[GGA-PBE] K3P (P63/mmc): volume = 36.2 Å³ per atom
[DFT-LDA] Li2AgSn (F-43m, cubic): volume = 16.2 Å³ per atom [lab value: volume = 17.58 Å³/atom (diffraction)]